Calculated properties

When WMoS2Se2 (P-6m2) (+1.5% biaxial strain in the (0001) plane) is calculated with PBE+D3(BJ), the lowest q = 0 optical phonon frequency ν_opt (minus sign if imaginary) is 31.66 cm^-1. We ran PET-MAD-S 1.6 (machine-learned potential) on Ge₂SeTe (P4/mmm) (under 0.5 GPa pressure) (remark: without LO-TO splitting) and found that its top zone-centre optical mode is 92 cm^-1. When TaNbP₂ (C2) (ε_biax = +1% in the (010) plane) is calculated with LDA, the volume per atom is 15.4 Å^3/atom. We ran LDA+SOC on WMoS3Se (P3m1) (-4.5% uniaxial strain along [0001], other dimensions held) and found that its computed electronic band gap is 0.35 eV. When Hf3CN2 (P6322) (+2.4% biaxial strain in the (0001) plane) is calculated with r²SCAN, the cell parameter a is 5.612 angstrom, the c is 5.417 angstrom, the density is 12.93 g cm⁻³, the mean nearest-neighbour (NN) spacing is 2.309 angstrom, the distance from carbon to the closest atom in its first coordination shell is 2.308 angstrom and the largest C–ligand distance in the first coordination shell is 2.308 angstrom. We ran PBE on Al₂InN₃ (Cmc2₁) (ε_biax = +3% in the (001) plane) and found that its computed electronic band gap is 1.78 eV. When In₂SSeTe (R3m) is calculated with PBE+D3(BJ), the electronic density of states near the Fermi level (within about 0.2 eV) is 0.209 states/eV per atom. When Al₈P₇As (Cm) is calculated with PBEsol, the distance from aluminum to the closest atom in its first coordination shell is 2.373 angstrom and the largest Al–ligand distance in the first coordination shell is 2.607 angstrom. When a sheet of ZrSnSSe3 (+2.4% uniaxial strain along a shortest lattice vector) is calculated with PBEsol (remark: doubtful), the work function φ is 6.08 eV. When Sc (R-3m) is calculated with MACE-MPA-0 (machine-learned potential), the volume per atom is 24.4 Å^3/atom. In the lab, Sc (P63/mmc) shows a volume of 24.97 Å³/atom (diffraction). When Sr2BiTaO6 (Amm2) is calculated with PBEsol, the density is 6.684 g cm⁻³, the mean nearest-neighbour (NN) spacing is 2.085 angstrom, the cell parameter a is 8.175 angstrom, the lattice constant b is 6.169 angstrom, the c is 6.514 angstrom and the average Bi-site bond length (6 nearest neighbors) is 2.292 angstrom. When CuAlO₂ (P4/mmm) is calculated with PBE+D3(BJ) (remark: without LO-TO splitting), the top zone-centre optical mode is 823 cm^-1. Experimentally, CuAlO2 (delafossite, R-3m) has a highest zone-centre phonon of 767 cm⁻¹ (powder, Raman spectroscopy). We ran TPSS on HgZn₄S₃Se₂ (Cm) (remark: doubtful: it includes the strain energy of another functional's geometry) and found that its enthalpy of formation is -0.57 eV atom⁻¹. When Zr₃Si₃N₈ (R3) (-1% [0001] uniaxial strain) is calculated with PBE, the harmonic mean of the directional hole effective masses is 1.873 m_0, the strain energy is 1.166 meV per atom and the uniaxial stress σ (positive in tension) is -3.051 GPa. We ran PBEsol on Pb₂SnSe₂Te (I4mm) and found that its cell parameter a is 4.374 angstrom, its c is 18.52 angstrom, its density is 7.670 g cm⁻³, its mean nearest-neighbour (NN) spacing is 3.000 angstrom, its distance from selenium to the closest atom in its first coordination shell is 2.953 angstrom and its largest Se–ligand distance in the first coordination shell is 3.170 angstrom. We ran PBE on Mn₆AuAlC₂ (P4/mmm) (remark: doubtful: it includes the strain energy of another functional's geometry) and found that its enthalpy of formation is -0.12 eV atom⁻¹.